Computed values

Formula & Symmetry & Case & Functional & Remark & Atomic volume [Å^3/atom] & observed \\
\hline
LiFeSbO$_{4}$ & Pnma, orthorhombic & - & PET-OMat-S (machine-learned potential) & not the ground state & 13 & - \\
ordered Sc$_{0.5}$Ga$_{0.5}$N & R-3m, rhombohedral & - & DFT-PBE & - & 11 & - \\
TaW$_{6}$ & I4/mmm, tetragonal & - & GFN1-xTB (tight binding) & - & 17 & - \\
Sc2AlN3 & Immm & - & DFT-r2SCAN & - & 10 & - \\
ZrMoSiGe & Pmmm & at 6 GPa & DFT-r2SCAN & - & 16 & - \\
HfZr$_{2}$GeO$_{8}$ & Pmm2, orthorhombic & - & DFT-PBE & - & 11 & - \\
In$_{5}$Al$_{2}$SbAs$_{6}$ & Imm2, orthorhombic & - & DFT-PBEsol & - & 27 & - \\
CrZrCN & P4/mmm, tetragonal & - & DFT-PBEsol & - & 11 & - \\
Cd$_{3}$S$_{2}$Se & P3m1, trigonal & - & DFT-r2SCAN & - & 26 & - \\
YSc$_{3}$Al$_{2}$N$_{6}$ & C2, monoclinic & (001) plane strained biaxially by -2% & DFT-PBE & - & 11 & - \\
TiWAl & P-6m2 & at 2.5 GPa & DFT-r2SCAN & - & 16 & - \\
Pb2CGe & P3m1 & - & SCAN & - & 25 & - \\
antimony sulfide iodide & Pnma, orthorhombic & (001) plane strained biaxially by -1% & PBE+D3(BJ) & - & 28 & unstrained SbSI (Pnma): volume = 29.73 Å³/atom (diffraction) \\
ordered Sn$_{0.1}$Si$_{0.4}$Ge$_{0.5}$ & I-4, tetragonal & uniaxial strain ∥ [001]: -0.8% & DFT (LDA) & - & 22 & - \\
RbO4Cl & F-43m & +2.4% biaxial strain in the (001) plane & PET-OMAD-S (machine-learned potential) & - & 19 & unstrained RbO4Cl (F-43m): volume = 18.65 Å³/atom (diffraction) \\
Bi$_{2}$TiInO$_{6}$ & Amm2, orthorhombic & - & DFT-PBEsol & - & 14 & - \\
ScGe2NbO6 & Amm2 & - & MACE-MPA-0 (machine-learned potential) & - & 14 & - \\
CrWCN & R3m, rhombohedral & - & SevenNet-0 (machine-learned potential) & - & 10 & - \\
InGaP2 & Amm2 & - & DFT-PBEsol & - & 23 & - \\
sodium disilicate & Ccc2, orthorhombic & (001) plane strained biaxially by +0.5% & DFT-PBE & - & 14 & unstrained Na2Si2O5 (P21/c): volume = 12.80 Å³/atom (diffraction) \\
ordered Ga$_{0.5}$Al$_{0.5}$P & P3m1, trigonal & 6 GPa & GFN1-xTB (tight binding) & - & 20 & - \\
TiHfCN & P4/mmm, tetragonal & uniaxial strain ∥ [001]: +0.8% & DFT-PBE & - & 11 & - \\
Ag4SeTe & Pc & at 0.5 GPa & DFT-r2SCAN & - & 22 & - \\
Pb$_{2}$V$_{4}$O$_{9}$F$_{2}$ & C2/m, monoclinic & - & PBE+U & - & 13 & - \\